Computed values

At the GFN1-xTB (tight binding) level, CuAu-ordered GaInP2 in P-4m2 shows a volume of 24.1 Å³/atom. At the RPBE level, ordered Mg$_{0.5}$Zn$_{0.5}$O in R$\bar{3}$m (+1% biaxial strain in the (0001) plane) shows a volume of 10.4 Å³/atom. At the rVV10 level, SnGeS2 in Pmn21 shows a volume of 24.1 Å³/atom. According to PBEsol, cubic perovskite SrTiO$_{3}$ (+2.4% uniaxial strain along [111]) has a volume of 12.0 Å³/atom. Measurements on unstrained SrTiO3 (Pm-3m) find a volume of 11.85 Å³/atom (diffraction). According to PBE, CsO in Immm has a volume of 28.5 Å³/atom. When CsO (Immm) is measured, the volume is 26.11 Å³/atom (diffraction). According to SevenNet-l3i5 (machine-learned potential), La$_{4}$Ti$_{3}$O$_{12}$ in R$\bar{3}$ has a volume of 12.6 Å³/atom. In the lab, it shows a volume of 12.33 Å³/atom (diffraction). According to GFN1-xTB (tight binding), ordered Sn$_{0.5}$Ge$_{0.25}$Si$_{0.25}$ in Cm (+0.8% uniaxial strain along [100]) has a volume of 27.8 Å³/atom. According to r2SCAN, BiAlO$_{3}$ in Imma has a volume of 10.8 Å³/atom.